Simulation summary

When orthorhombic VOCl (vanadium(III) oxychloride) (#59) is calculated with BEEF-vdW, the calculated electronic band gap is 0.00 eV. In experiments on VOCl (Pmmn), the band gap is 2.0 eV (orthorhombic layered oxyhalide (FeOCl type), optical absorption).

When monoclinic KSb5S8 (#7) (r2SCAN+rVV10 optimized structure) is calculated with G0W0@r2SCAN, the calculated electronic band gap is 2.36 eV. Experiment gives it an optical gap of 1.82 eV (crystalline).

We ran HSE06 on orpiment (arsenic trisulfide) (#14) (r2SCAN+rVV10 optimized structure) (remark: it relaxed far from the starting structure) and found that its calculated electronic band gap is 2.72 eV. As measured, it has a band gap of 2.5 eV (monoclinic).

We ran r2SCANh on calcite-type GaBO3 (R-3c) and found that its calculated electronic band gap is 6.14 eV.

When orthorhombic GaDy4SbS9 (#41) (r²SCAN-relaxed geometry) is calculated with an optimally tuned hybrid (remark: 4f levels left out), the calculated electronic band gap is 3.50 eV. When it is measured, the band gap is 2.58 eV (orthorhombic).

We ran PBE0 on monoclinic In2Ag2GeSe6 (#9) (r2SCAN+rVV10 optimized structure) and found that its calculated electronic band gap is 1.99 eV. In the lab, In2Ag2GeSe6 (Cc) shows a band gap of 1.62 eV (100 K, optical absorption edge).

We ran HSE06 on willemite (zinc silicate) and found that its calculated electronic band gap is 4.76 eV. In the lab, it shows a band gap of 5.4 eV (willemite).

When CaZn2P2 (P-3m1) (on the r2SCAN structure) is calculated with G0W0@r2SCAN, the calculated electronic band gap is 1.77 eV.

When scheelite-type strontium molybdate is calculated with BLYP, the calculated electronic band gap is 3.65 eV.

When cubic Sc2CdS4 (#227) (r²SCAN-relaxed geometry) is calculated with CAM-B3LYP, the calculated electronic band gap is 4.68 eV. When it is measured, the band gap is 2.3 eV (spinel).

We ran LC-ωPBE on orthorhombic ZnDyCsTe3 (#63) (r2SCAN+rVV10 optimized structure) (remark: 4f levels left out) and found that its calculated electronic band gap is 6.34 eV. In experiments on it, the band gap is 2.12 eV (orthorhombic, approximate).

When triclinic K2B4O7 (potassium tetraborate) (#2) is calculated with B3LYP, the calculated electronic band gap is 6.69 eV.